Q: What does DFT (PBE) give for a neutral missing Mg atom (VMg) in rhombohedral MgScAlO4 (R3m) (under +0.5% of biaxial strain in the (0001) plane (on the ordered crystal's own axes), 28-atom cell)?
A: The average outward displacement of the defect's nearest neighbors is 0.147 angstrom and the max. displacement of host atoms is 0.164 angstrom.

Task: estimate the PBE+D3 result for a (010) surface slab of GaAl2P3 (about 12 Å thick ({110} on the underlying cubic axes)).
Answer: E_vac − E_VBM 5.6 eV

Task: estimate the DFT (PBE) result for NaTl-type LiZn (Fd-3m).
Answer: mean density of states in a window of roughly ±0.2 eV centred on E_F 0.316 states/eV per atom and mean carrier speed at the Fermi energy 9.954 10⁵ m/s

Q: What does r2SCAN meta-GGA give for a neutral Ti-on-Zr antisite (TiZr) in rhombohedral ordered Zr0.5Ti0.5N (R-3m) (28-atom cell, from the pure elements) (remark: doubtful: it includes the strain energy of another functional's geometry)?
A: The formation enthalpy is -0.1 eV.

Task: estimate the DFT (PBE) result for monoclinic HfTiZrNbO8 (P2).
Answer: atomic volume 14 Å³ per atom

Task: estimate the rev-vdW-DF2 result for an isolated sheet of tetragonal lithium hydroxide (P4/nmm) (3 layers).
Answer: energy of cleavage 0.3 J/m2

Task: estimate the DFT-LDA result for Te substituting for Sb in InGa2As2Sb (P3m1) (1 in 4).
Answer: mean density of states in a window of roughly ±0.4 eV centred on E_F 0.132 states/eV per atom

Task: estimate the r2SCAN+rVV10 result for an isolated sheet of monoclinic GeSb2Se2Te2 (Cm) (2 layers).
Answer: calculated bandgap energy 0.0 eV

Task: estimate the DFT (PBE) result for As replacing Se (AsSe) (next to 1 Hg and 3 Mg) in rhombohedral ordered Mg0.5Hg0.5Se (R3m) (12.5% As).
Answer: calculated occupied-unoccupied gap 0.000 eV

Q: What does DFT (PBE) give for a (100)-oriented tetragonal ordered MgS0.6Te0.4 surface (I-4m2) (4.3 Å film)?
A: The surface energy σ is 0.3 J/m2.

Q: What does AM05 give for a neutral missing Ge atom (VGe) in tetragonal Ge2SiC (P-4m2) (32-atom cell)?
A: The mean density of states in a window of roughly ±0.4 eV centred on E_F is 0.199 states/eV per atom.

Task: estimate the GFN1-xTB (tight binding) result for B substituting for Si (site 2 of 6) in C2Si3 (Cm) (8.33% B).
Answer: mean density of states in a window of roughly ±0.4 eV centred on E_F 0.053 states/eV per atom

Q: What does DFT-LDA give for monoclinic PtPdNi2SiGe3 (Pm) (remark: doubtful: it includes the strain energy of another functional's geometry)?
A: The ΔH_f is -0.5 eV atom⁻¹.

Task: estimate the r2SCAN meta-GGA result for a (101)-oriented ThCr2Si2-type BaRh2As2 surface (I4/mmm) (7.7 Å film).
Answer: work function 3.8 eV

Q: What does DFT (PBEsol) give for monoclinic Mg3ZnSi4O12 (C2)?
A: The shear modulus (VRH average) is 55.86 GPa, the Young's modulus (Voigt–Reuss–Hill average) is 141.7 GPa, the Γ-point frequency of the computational cell's topmost phonon branch is 1038 cm-1, the ν_H is 0.269, the isotropic aggregate V_P is 7.250 km s⁻¹ and the shear sound speed (polycrystalline) is 4.078 km s⁻¹.

Q: What does MACE-MPA-0 (machine-learned potential) give for trigonal silver gallium oxide (P3m1)?
A: The atomic volume is 14 Å³ per atom.
Experiment gives AgGaO2 (Pna21) a volume of 13.59 Å³/atom (293 K, diffraction).

Task: estimate the DFT (PBEsol) result for a (010)-oriented orthorhombic thallium metavanadate surface (Pbcm) (21.9 Å film).
Answer: electron affinity 4.3 eV

Task: estimate the BLYP result for a (001)-oriented rock-salt titanium carbide surface (8.6 Å film).
Answer: work function 4.2 eV
Experiment gives it a work function of 3.8 eV ((001) face, experiment quoted from Oshima et al.).

Q: What does DFT (PBE) give for a (11-20)-oriented rhombohedral KO3Br surface (R3m) (12.1 Å film)?
A: The nearest-neighbor distance averaged over all atoms is 1.913 angstrom, the height difference between the highest and lowest nuclei in the film is 11.21 angstrom and the shortest interatomic distance d_min is 1.682 angstrom.

Q: What does WC give for a neutral missing N atom (VN) (site 4 of 6) in trigonal In4GaAlN6 (P3m1) (36-atom cell)?
A: The calculated largest eigenvalue gap in the neighborhood of the Fermi level is 0.455 eV and the calculated occupied-unoccupied gap is 0.000 eV.

Q: What does PET-OMat-S (machine-learned potential) give for Mo4S3Te4Se (Pm) (remark: doubtful: it includes the strain energy of another functional's geometry)?
A: The ΔE_mix vs. Pm Mo4S3Te5 and Pm Mo4S3Se5 is 9.378 meV/atom.

Task: estimate the DFT (PBEsol) result for trigonal GeSi2 (P3m1) (remark: doubtful: it includes the strain energy of another functional's geometry).
Answer: ΔH_f 0.0 eV atom⁻¹

Task: estimate the DFT (PBEsol) result for the (11-20) surface of BaTl2 (P63/mmc) (5.2 Å film).
Answer: nearest-neighbor distance averaged over all atoms 3.207 angstrom, height difference between the highest and lowest nuclei in the film 2.774 angstrom and shortest interatomic distance d_min 2.968 angstrom

Q: What does MACE-MPA-0 (machine-learned potential) give for tetragonal CdSc2Se4 (P-42m)?
A: The atomic volume is 31 Å³ per atom.

Task: estimate the DFT-LDA result for a neutral Cu interstitial defect (Cu(i)) in phenacite-type germanium nitride (28-atom cell).
Answer: max. displacement of host atoms 0.439 angstrom

Task: estimate the DFT (PBE) result for the (11-20) surface of HfNbCN (R3m) (4.8 Å film).
Answer: surface energy σ 2.9 J/m2

Task: estimate the MS2 result for the neutral S self-interstitial (S(i)) in galena (lead sulfide) (Fm-3m) (32-atom cell, Pb-rich) (remark: doubtful: it includes the strain energy of another functional's geometry).
Answer: formation enthalpy 3.3 eV

Task: estimate the PBEsol+D3 result for tetragonal Li4NF (I41/a).
Answer: lowest zone-center optical phonon frequency (negative if imaginary) 122.5 cm-1

Q: What does PBE+D2 give for an isolated sheet of rhombohedral chromium(III) chloride (R-3) (2 layers)?
A: The net magnetization is 0.8 μB per atom.

Q: What does PET-MAD-S 1.6+D3(BJ) (machine-learned potential) give for an isolated sheet of monoclinic ordered Sb2S1.5Te1.5 (C2/m) (2 layers)?
A: The energy of cleavage is 0.3 J/m2.

Task: estimate the PW91 result for a (100)-oriented tetragonal tin antimonide surface (P4/mmm) (15.5 Å film) (remark: doubtful: it includes the strain energy of another functional's geometry).
Answer: surface energy σ 0.3 J/m2

Task: estimate the vdW-DF result for an isolated sheet of 6H-cadmium iodide (P-3m1) (4 layers).
Answer: electron affinity 4.3 eV